Calculated properties

formula & symmetry & system & theory & remark & result & experiment \\
\hline
PtNi$_3$ & Pmmm & +2.4% uniaxial strain along [010], other dimensions held & WC & - & electronic density of states near the Fermi level (within about 0.2 eV) 1.604 states/eV per atom; degree of spin polarisation around E$_F$ -73.66 %; maximum local spin moment 0.707 μB & - \\
PtWSe$_2$Te$_2$ & Pm & - & r2SCAN+rVV10 & - & volumetric mass density 8.987 g/cc; ⟨d$_{NN}$⟩ 2.531 angstrom; unit cell dimension a 6.262 angstrom; cell length b 3.568 angstrom; c lattice constant 6.580 angstrom; lattice parameter β (conventional cell) 95.52 ° & - \\
tantalum dioxyfluoride (TaO$_2$F) & P4/mmm & - & PBE0@PBE & - & calculated E$_{gap}$ 4.12 eV & TaO2F (perovskite-type with empty A site, Pm-3m): band gap 4.1 eV (powder, diffuse reflectance) \\
TlSrLaWO$_6$ & F$\bar{4}$3m & - & DFT (PBE) & - & calculated direct band gap 2.489 eV & - \\
CaTe & P63/mmc & - & DFT (PBE) & - & mean atomic volume 40.3 Å³ per atom & CaTe (Fm-3m): volume 31.93 Å³/atom (diffraction) \\
SnSi$_3$Ge$_4$ & Cm & +1.6% biaxial strain in the (001) plane, other dimensions held & DFT-LDA & doubtful: the gap is so narrow that the bands may be crossed or inverted & calculated direct band gap 0.147 eV & - \\
VWN & P4/nmm & - & r2SCAN meta-GGA & - & electronic density of states near the Fermi level (within about 0.2 eV) 0.400 states/eV per atom & - \\
Ni3Cu3Sn2 & R3m & at 1.5 GPa & DFT-LDA & - & electronic density of states near the Fermi level (within about 0.2 eV) 0.446 states/eV per atom & - \\
TeSe$_3$ & P4/mmm & +0.8% uniaxial strain along [001] & r2SCAN meta-GGA & doubtful & E$_{strained}$ − E$_{unstrained}$ 0.261 meV per atom & - \\
Mg$_2$Cd$_4$ZnSe$_7$ & R3m & - & DFT (PBEsol) & - & average electron effective mass 0.09 m₀ & - \\
zirconium diselenide (ZrSe$_2$) & P4$_2$/nmc & - & LAK & doubtful: it includes the strain energy of another functional's geometry & total-energy difference E − E_P21/c 174.8 meV per atom & - \\
α-MgLiN & F$\bar{4}$3m & - & HSEsol & - & calculated direct band gap 3.423 eV & MgLiN (alloy, Fm-3m): band gap 3.3 eV \\
NaZnP & P4/nmm & -1.5% uniaxial strain along [001] & PET-OMAD-S (machine-learned potential) & - & mean atomic volume 18.2 Å³ per atom & - \\
Rh2Cu3Al3 & P-6m2 & - & SevenNet-l3i5 (machine-learned potential) & - & formation enthalpy -0.40 eV atom⁻¹ & - \\
CuBi & P63/mmc & +1.2% uniaxial strain along [1-100] & DFT (PBEsol) & - & electronic density of states near the Fermi level (within about 0.2 eV) 0.400 states/eV per atom; average band velocity magnitude at E$_F$ 8.848 10⁵ m/s; E$_{strained}$ − E$_{unstrained}$ 0.545 meV per atom; σ$_{uniaxial}$ (tensile > 0) 0.824 GPa & - \\
HfTiN$_2$ & P4/mmm & - & revPBE & - & electronic density of states near the Fermi level (within about 0.2 eV) 0.433 states/eV per atom; average band velocity magnitude at E$_F$ 7.022 10⁵ m/s & - \\